DFT results

Experimentally, GaMnCo2 (Fm-3m) has a saturation moment per atom of 1.035 μB (5 K, magnetometry).
Q: What does AM05 give for Heusler GaMnCo₂?
A: The total magnetic moment per atom is 1.03 Bohr magnetons per atom.

Q: What does PBE+D3(BJ) give for a two-dimensional (2D) nanosheet of BiSbTe₃?
A: The lowest optical phonon frequency at Γ (imaginary shown as negative) is 42.76 cm^-1.

Q: What does PBEsol give for tetragonal perovskite TaSrNO₂ (+1.5% (100) biaxial strain)?
A: The directionally averaged hole effective mass (harmonic mean) is 0.376 m_0, the elastic strain energy is 7.278 meV per atom and the avg. in-plane stress (+ = tension) is 6.113 GPa.

Task: estimate the PBEsol result for CrNiBa₂O₆ (#123).
Answer: mean atomic volume 12.4 Å^3/atom